Calculated properties

CaZn$_{10}$In intermetallic (space group No. 141), (1 1 0)-oriented surface / DFT-r2SCAN / surface energy per unit area: 0.83 J/m2
MgO$_6$Sr$_2$Te (space group No. 12) / DFT-r2SCAN / atomic volume: 12.4 Å³ per atom
indium titanium nitride In$_2$Ti$_9$N$_8$ (space group No. 164), spin-orbit: if heavy / isotropic Eliashberg theory in r²SCAN / isotropic Eliashberg T$_c$ (r2SCAN, SOC-corrected where applicable): 7.9 K
Ca$_2$Pb (dicalcium plumbide) (space group No. 62), temperature: 600, carriers: electrons, doping: 19 / DFT-r2SCAN / AMSET input high-frequency relative permittivity: 15.8 / zero-frequency dielectric constant ε(0) given to AMSET: 25.5 / effective polar-optical-phonon (POP) energy: 17 meV / longitudinal elastic modulus (AMSET input): 55 GPa
barium terbium sulfide BaTb$_2$S$_4$ (space group No. 62) / r²SCAN+rVV10 with independent particles and HSE06's gap, at 589 nm (remark: 4f levels left out) / birefringence at 589 nm (if below the direct band gap): 0.063 / sub-direct-gap refractive index n(589 nm): 2.48
Ba4HfTi3O12 (space group I4mm) / r²SCAN with independent particles and HSE06's gap, where absorption reaches 1 per μm (remark: by direct transitions alone, 0.34 eV above the indirect gap) / photon energy at which the absorption coefficient reaches 1 μm⁻¹: 3.98 eV
hafnium titanium oxide HfTi$_2$O$_6$ (space group No. 14) / DFT-HSE06 / calculated bandgap energy: 4.09 eV
As$_2$CdMgP$_2$Si$_2$ (space group No. 1), carriers: holes / PBEsol, with HSE06's band energies (remark: not converged) / full-matrix-element hole mobility along the axis where it is largest: 490 cm² V⁻¹ s⁻¹
CaH$_2$O$_2$S$_2$Sn (space group No. 164) / QSGW with the vertex / QP energy gap at the vertex-corrected QSGW level: 3.27 eV / E$_g$^dir (QSGW + vertex): 3.56 eV
Ba$_4$GeSb$_4$ (space group No. 218) / r²SCAN+rVV10 / atomic volume: 39.5 Å³ per atom
Rh2Si (space group Fm-3m) / DFT-r2SCAN / current spin polarization P (majority minus minority): 0.00 % / ω$_p$,min over all directions: 7.89 eV / maximum plasma frequency over all directions: 7.89 eV / electron mean free path–resistivity product λρ_0: 6.4 10⁻¹⁶ Ω m² / ρ × λ (best axis): 6.4 10⁻¹⁶ Ω m² / ρλ figure of merit along the least favorable axis: 6.4 10⁻¹⁶ Ω m²
barium bismuth oxide BaBi$_8$O (space group No. 164) / r²SCAN, intrinsic part, bands filled at 300 K / spin Hall conductivity (r2SCAN): 499 ħ/e S/cm / r2SCAN spin Hall conductivity with spin polarization parallel to the spin current: 269 ħ/e S/cm
GeSiB5 (space group C2/m), (100) surface / r²SCAN+rVV10 (remark: may be polar) / surface energy per unit area: 2.41 J/m2
ordered In$_{0.8}$Ga$_{0.2}$N(3 1 2) surface (space group No. 82) / DFT-r2SCAN / surface energy per unit area: 1.59 J/m2
As$_2$Bi$_3$Sb (space group No. 156) / HSE06, intrinsic part, bands filled at 300 K / intrinsic spin Hall conductivity calculated with HSE06: 436 ħ/e S/cm / collinear spin Hall conductivity from HSE06 with spins parallel to the spin current: 379 ħ/e S/cm
hafnium titanium tantalum nitride Hf$_3$Ti$_2$TaN$_6$ (space group No. 8) / DFT-r2SCAN / net spin moment: 0.00 μB/atom
ordered Cs$_{0.5}$Rb$_{0.5}$Bi (space group No. 19) / DFT-r2SCAN / atomic volume: 49.7 Å³ per atom
CsCuO(O2) (space group P21/c), (111) surface / r²SCAN+U / surface energy per unit area: 0.12 J/m2
BeCu$_2$GeS$_4$ (space group No. 82), temperature: 300, grain: 20 / Boltzmann equation in PET-MAD, on a structure that the potential relaxed and DFT didn't / MLIP-BTE ⟨κ$_{lat}$⟩ at room temperature: 6.86 W/mK / largest principal value of the lattice thermal conductivity tensor at room temperature (machine learning interatomic potential, phonon BTE): 6.93 W/mK / smallest eigenvalue of κ$_{lat}$ (ML potential, phonon BTE, T = 300 K): 6.83 W/mK / max/min LTC anisotropy at room temperature (MLIP-BTE): 1.01 / average isotopically pure lattice thermal conductivity at room temperature (BTE, machine-learning potential): 6.92 W/mK / mean frequency-normalised phonon linewidth at room temperature from MLIP-based Boltzmann transport: 2.00 %
ordered Mg$_{2.5}$Hg$_{0.5}$Ga (space group No. 140) / DFT-r2SCAN / atomic volume: 20.5 Å³ per atom
As$_2$S$_3$ (arsenious sulfide) (space group No. 14) / HSE06+D3 / calculated bandgap energy: 2.51 eV [experiment: band gap = 2.5 eV (monoclinic)]
cadmium manganese telluride Cd$_4$Mn$_5$Te$_9$ (space group No. 119) / r²SCAN+rVV10 / net spin moment: 0.00 μB/atom
lead bismuth telluride PbBiTe$_2$ (space group No. 166) / r²SCAN+rVV10 / atomic volume: 33.2 Å³ per atom
iron manganese silicide Fe$_2$MnSi (space group No. 225) / DFT-r2SCAN / net spin moment: 0.00 μB/atom [experiment: saturation moment per atom = 0.625 μB (isothermal magnetization at 100 K)]